compound, space group, case, theory, remark, K_0 [GPa], measured
Al4AsSb3, P-43m, -, PET-OMat-S (machine-learned potential), -, 52, -
orthorhombic ThVB4, "Cmmm, No. 65", -, PBEsol, -, 225, -
trigonal WMoN2, "P3m1, No. 156", -, PBE, -, 279, -
tetragonal SbSe3, "P4/mmm, No. 123", on the lattice of AgSe3, PBEsol, -, 115, -
monoclinic Al4GeO8, "C2/m, No. 12", -, SevenNet-l3i5+D3(BJ) (machine-learned potential), -, 173, -
triclinic SnGeSb4Te8, "P1, No. 1", -, SevenNet-l3i5+D3(BJ) (machine-learned potential), -, 33, -
cubic chromium nitride, -, -, PBE, not the ground state, 206, "bulk modulus 257 GPa (powder, 300 K, synchrotron X-ray diffraction in a large-volume press)"
cubic ZrN (zirconium nitride), "Fm-3m, No. 225", on the lattice of TiN, PBEsol, -, 674, "unstrained ZrN (cubic rocksalt, Fm-3m): bulk modulus 249 GPa"
hexagonal In2SeS, "P63mc, No. 186", -, PBE+D3(BJ), -, 28, -
tetragonal PbSiGe2, "P-4m2, No. 115", on the lattice of SnSiGe2, PBEsol, -, 70, -
Pb4Te3Se, R3m, -, PBEsol, -, 39, -
trigonal InGaAlSb3, "P3m1, No. 156", -, r2SCAN, -, 50, -